First-principles data

crystal  space group  case  expt.  theory  remark  result
η2-CuAl  -  substitutional zinc on the copper site (site 2 of 3), x_Zn = 20%  -  PBEsol  -  DOS near EF (about ±0.4 eV) 0.236 states/eV per atom
orthorhombic VTi₂HfO₈  No. 65  neutral oxygen vacancy defect (next to 1 Hf and 2 Ti), supercell of 24 atoms  -  LDA  doubtful  DOS near EF (about ±0.4 eV) 0.420 states/eV per atom; spin polarization ratio near the Fermi energy 72.59 %
trigonal InCuAg₂(112̄0) slab  No. 156  t_film = 4.5 Å  -  PBE  -  workfunction 4.4 eV
tetragonal protactinium dicarbide (PaC₂)  No. 139  (001) face, t_film = 9.1 Å  -  r2SCAN+SOC  -  workfunction 4.3 eV
zincblende gallium(III) phosphide  No. 216  neutral antisite gallium on the phosphorus sublattice, supercell of 32 atoms  -  PBE+D3(BJ)  doubtful: the moment doesn't fit the electron count, so bands are partly filled on this k-mesh  total spin moment ms of the cell 0.889 Bohr magnetons; largest on-site spin moment 0.217 Bohr magnetons
monoclinic Bi₂Sb₂SeTe₅  No. 8  two-dimensional (2D) nanosheet, 2-layer-thick film  -  HSE06@PBE  doubtful  valence band maximum below the vacuum level 5.0 eV
trigonal Ni₂Pt(101̄1) slab  No. 164  t_film = 6.4 Å  -  SevenNet-l3i5 (machine-learned potential)  -  γ_surf 2.1 J/m2
stishovite (SiO2)  P42/mnm  (110) surface, 9.0 Å film  bulk SiO2 (P42/mnm): optical gap 8.75 eV (single crystal, 290 K, optical absorption threshold)  HSE06  -  calculated min. direct gap 5.228 eV
monoclinic TaHfS₂Se₂  No. 6  neutral sulfur vacancy defect (next to 1 Hf and 2 Ta), supercell of 24 atoms  -  PBE  -  DOS near EF (about ±0.4 eV) 0.328 states/eV per atom
monoclinic BiSb₃S₂Te₄  No. 8  substitutional magnesium on the antimony site (site 3 of 3), 1 of 9 replaced  -  SevenNet-0 (machine-learned potential)  doubtful: it includes the strain energy of another functional's geometry  substitution energy -1.9 eV
Sr2HfTiO6  I4/m  (100) surface, 8.5 Å film  -  PBE+U  -  electron affinity (EA) 2.6 eV
rocksalt table salt(110) slab  -  t_film = 21.8 Å  NaCl (Fm-3m): surface energy 0.3 J/m² (experimental)  PBE  doubtful: it includes the strain energy of another functional's geometry  γ_surf 0.3 J/m2
trigonal AlGaNAs  No. 156  neutral arsenic vacancy defect (next to 3 Al and 1 Ga), supercell of 32 atoms  -  PBEsol  -  DOS near EF (about ±0.4 eV) 0.138 states/eV per atom
ZnO  -  (10-10) film, about 8 Å thick, with Te for the outermost O  -  PBEsol+D3  -  DOS near EF (about ±0.2 eV) 0.163 states/eV per atom
SnPtS2Se2  C2/m  sheet, 1 layer  -  r2SCAN+rVV10  -  electron affinity (EA) 4.8 eV
cubic strontium hafnate  No. 221  -  -  r2SCAN  -  largest normal-mode wavenumber at the simulation cell's Brillouin-zone center 884.8 cm-1
monoclinic ordered Mg₀.₅Zn₀.₅Br₂  No. 10  two-dimensional (2D) nanosheet, 2-layer-thick film  -  PBE+D3  -  hole effective mass (harmonic mean over directions) 0.920 mₑ
monoclinic Sn₂HfSe₆  No. 12  two-dimensional (2D) nanosheet, 2-layer-thick film  -  PBE+D3(BJ)  doubtful: the gap is so narrow that the bands may be inverted  me* 0.78 mₑ
W2Mo3S3Se7  Cm  -  -  optB88-vdW  -  calculated maximum bandgap in the neighbourhood of the Fermi energy 0.905 eV; calculated energy separation between the highest filled and lowest empty states 0.905 eV
rhombohedral ordered InTe₀.₅Se₀.₅  No. 160  two-dimensional (2D) nanosheet, 3-layer-thick film  -  LDA  doubtful  electron affinity (EA) 4.5 eV
rhombohedral Ag₄SrAsSb  No. 160  neutral antisite arsenic on the antimony sublattice, supercell of 28 atoms  -  r2SCAN  -  average outward displacement of the defect's nearest neighbors -0.187 Å; maximum atomic displacement in the host lattice 0.281 Å
rutile stannic oxide  No. 136  neutral interstitial fluorine, Sn-rich limit, 24-atom supercell  -  r2SCAN+rVV10  doubtful: it includes the strain energy of another functional's geometry  formation energy E_f 1.0 eV
tetragonal Mn₃MgTe₄  No. 115  -  -  B3LYP  -  calculated maximum bandgap in the neighbourhood of the Fermi energy 3.075 eV; calculated energy separation between the highest filled and lowest empty states 3.075 eV; largest on-site spin moment 4.285 Bohr magnetons
YTaSe5S  Pm  -  -  r2SCAN+D3(BJ)  -  volumetric mass density 6.221 g/cm3; mean distance to the closest neighbouring atom 2.495 Å; lattice parameter a 5.363 Å; unit cell dimension b 3.659 Å; c 9.548 Å; conventional-cell β 96.98 deg